First-principles data

With HSE06 with independent particles, we obtain for copper cobalt bromide (CuCoBr4) [I-4] an electronic contribution to the relative permittivity from HSE06 bands at the independent-particle level of 3.86 and an optical absorption coefficient at 193 nm (HSE06 bands) of 20.529 per μm.
With AMSET without the carriers' screening of phonons (r2SCAN's bands fitted to HSE06's, with spin-orbit coupling), we obtain for antiperovskite Ca3BiN [Pm-3m] a relative contribution of polar optical phonons to hole scattering in the pure crystal at 600 K of 99 %, a ratio of the maximum p-type power factor along the best axis to the worst-axis power factor at the same carrier concentration (AMSET, 600 K) of 1.0, a maximum p-type power factor along the best axis at 600 K from AMSET of 6.6 μW/(cm K²), an AMSET-predicted p-type electrical conductivity at a carrier density of 10¹⁹ cm⁻³ and T = 600 K of 132 S/cm and an AMSET carrier mobility at a p-type doping level of 10¹⁹ cm⁻³ and T = 600 K of 82 cm²/(V s).
Calculations on iron titanium oxide (Fe7Ti3O15) [P-1] with r2SCAN+U (remark: the magnetic order is undecided) yield a highest magnetic moment on any atom of 3.90 μB, a saturation magnetisation μ_0M_s of 0.18 T and an energy advantage of parallel spin alignment over the best alternative arrangement of -143 meV per magnetic atom.
Calculations on In2AlAsSe3 [P1] with r2SCAN+rVV10 yield a ΔE_f of -0.7 eV per atom.
With DFT-r2SCAN, we obtain for zirconium gallium germanide (Zr4GaGe7) [Pmm2] a volume per atom of 18 Å³ per atom.
With rev-vdW-DF2, we obtain for potassium gold antimonide (K3Au3Sb2) [R-3m] a ΔE_f of -0.5 eV per atom.
With DFT-r2SCAN, we obtain for the (110) surface of Sc5GeTe4 [I4/m] a vacuum work function of 3.3 eV.
With r2SCAN+rVV10, we obtain for the (021) surface of Cu2CdSnTe3S [Cm] (remark: may be polar) a surface formation energy of 0.5 J m⁻².
Calculations on Mg3TeO6 [R-3] with DD-RSH-CAM with spin-orbit coupling yield a calculated bandgap energy of 7.3 eV.
Calculations on indium telluride (In3Te) [R-3m] with r2SCAN+rVV10 yield a bulk elastic modulus of 40 GPa.
With DFT-r2SCAN, we obtain for the (12-31) surface of Sr3Ga3TaSi2O14 [P321] a surface formation energy of 1.3 J m⁻².
Calculations on barium chromium fluoride (BaCrF5) [P212121] with DFT-r2SCAN yield a bulk elastic modulus of 49 GPa.
With r2SCAN+rVV10, we obtain for Cu2CdSnTe3Se [Cm] a max. principal κ_L (300 K, BTE, r2SCAN) of 4.54 W/m-K.
Calculations on strontium molybdenum oxide (Sr3MoO6) [R-3] with MPB, on r2SCAN with the gap of HSE06 yield a smallest centre-to-centre separation of a waveguide pair at λ = 532 nm of 875 nm.
Calculations on PbSb2O6 [P-31m] with an optimally tuned hybrid with spin-orbit coupling yield a calculated bandgap energy of 3.9 eV. Experimentally, it has a band gap of 3.54 eV (powder, UV-vis diffuse reflectance).
Calculations on ZnSnSbP [Cc] with r2SCAN+rVV10 yield a lattice thermal conductivity κ_a at 300 K from r2SCAN BTE calculations of 13.42 W/m-K, a component of the lattice thermal conductivity tensor along b at 300 K (DFT-r2SCAN, BTE) of 13.16 W/m-K, a c-axis lattice thermal conductivity at 300 K from the Boltzmann transport equation with r2SCAN of 13.51 W/m-K, a phonon MFP at 50% of cumulative κ_L at 300 K from the Boltzmann transport equation with r2SCAN of 180.2 nm, an isotopically pure average lattice thermal conductivity at 300 K (r2SCAN, BTE) of 14.09 W/m-K and a relative weight of four-phonon processes in the scattering of heat-conducting phonons at 300 K (r2SCAN Boltzmann transport) of 13.0 %.
With DFT-HSE06, we obtain for Ag2MgSiSeS3 [Cm] a calculated smallest valence-to-conduction band separation at the same k-point of 2.42 eV.
With Boltzmann equation in PET-OMat, on a structure that the potential relaxed and DFT didn't, we obtain for Mn2Cr3O12 [P21/c] (temperature: 300) (remark: without scattering by spins) an average lattice thermal conductivity at 300 K from the Boltzmann transport equation with a machine-learned potential of 0.94 W/m-K, a MLIP-BTE lattice thermal conductivity κ_L in the best-conducting direction at 300 K of 1.07 W/m-K, a smallest eigenvalue of κ_lat (ML potential, phonon BTE, T = 300 K) of 0.83 W/m-K, a lattice thermal conductivity anisotropy ratio κ_max/κ_min at 300 K (BTE, machine-learned potential) of 1.30, an average lattice thermal conductivity without isotope scattering at 300 K from the Boltzmann transport equation with a machine-learned interatomic potential of 0.94 W/m-K and a κ_ph(300 K) along a from Boltzmann transport with a machine-learned force field of 0.87 W/m-K.
With HSE06 with independent particles, we obtain for magnesium zinc telluride (MgZn2Te3) [Cc] an electronic contribution to the relative permittivity from HSE06 bands at the independent-particle level of 6.27 and an optical absorption coefficient at 248 nm (HSE06 bands) of 72.75 per μm.
With DFT-r2SCAN, we obtain for Be2PbSiAs4 [I-4] a magnetic moment per atom of 0.0 μB per atom.
With DFT-r2SCAN, we obtain for the (10-10) surface of Ti2TlC [P63/mmc] a surface formation energy of 1.8 J m⁻².
Calculations on a (110)-oriented surface of A15 Ti3Au with r2SCAN+rVV10 yield a surface formation energy of 2.6 J m⁻².
Calculations on KY(SeO3)2 [Pnma] with DFT-r2SCAN yield a bulk elastic modulus of 32 GPa.
With PBEsol, with HSE06's band energies, we obtain for zinc blende MgSe [F-43m] an ambipolar charge-carrier mobility (μ_amb) of 32.3 cm²/(V s).